[r2SCAN meta-GGA] L12 Cu₃Au (Pm-3m), arsenic replacing copper, 1 out of 24: substitutional energy = 0.78 eV
[HSE06 hybrid DFT] RbGeF₂Cl (P2₁/m), oxygen replacing chlorine, 1 out of 6 (remark: doubtful: it includes the strain energy of another functional's geometry): substitutional energy = 0.49 eV
[DFT (PBEsol)] Cr23C6-type Fe₂₃B₆: formation energy per atom = -0.20 eV per atom
[DFT (PBEsol)] PtCr₂WN (P4/mmm), neutral chromium monovacancy, 40-atom host supercell, chemical potentials taken from the elemental phases: E_form = 0.97 eV
[r2SCAN meta-GGA] TaMo8 (I4/mmm), (110) surface, 20.0 Å film: surface formation energy = 3.06 J/m^2
[PET-OMAD-S (machine-learned potential)] Cu₃SbSe₄ (Pmn2₁), phosphorus replacing selenium (site 1 of 3), 1 out of 16: substitutional energy = 0.52 eV
[r2SCAN meta-GGA] AlMgZnSbO6 (R3): electron effective mass = 0.33 m_e
[HSE06+D3] BiSeI (bismuth selenide iodide) (P2₁/m), sheet, 2 ML: calculated direct gap Eg,dir = 2.465 eV, hole effective mass (harmonic mean over directions) = 1.254 m_e; vs expt.: BiSeI (Pnma): smallest direct gap = 1.39 eV (film, room-temperature photoluminescence peak)
[DFT (PBEsol)] Cr (chromium metal) (Im-3m), neutral chromium self-interstitial, 32-atom host supercell: density of electronic states g(E) within roughly 0.4 eV on either side of the Fermi level = 0.819 states/eV per atom
[r²SCAN+D3(BJ)] Al₄Rh₃Ru (Pmmm), neutral rhodium monovacancy (site 2 of 2), 32-atom host supercell: density of electronic states g(E) within roughly 0.4 eV on either side of the Fermi level = 0.210 states/eV per atom
[vdW-DF-cx] Ga₂IrHf₅ (Fmmm): density of electronic states g(E) within roughly 0.4 eV on either side of the Fermi level = 1.015 states/eV per atom
[r2SCAN meta-GGA] Zn₂Hg₂OF₆ (Fd-3m): lattice constant a = 10.43 angstrom; vs expt.: a = 10.333 Å (pyrochlore)
[r2SCAN meta-GGA] SnAg₅ (Cmmm), (010) surface plane, film thickness 12.1 Å: surface formation energy = 1.12 J/m^2
[ωB97X] SnCdNa₂Cl₆ (R3), sulfur replacing chlorine (site 1 of 2), 1 out of 24 (remark: doubtful): calculated widest gap in the density of states around EF = 5.587 eV
[HSE06 hybrid DFT] VNICl₃, sheet: conduction band minimum below the vacuum level = 4.89 eV
[r²SCAN+rVV10] CoCrO₄ (cobalt(II) chromate) (C2/c), vanadium replacing chromium, 1 out of 6 (remark: doubtful: it includes the strain energy of another functional's geometry): substitutional energy = -0.92 eV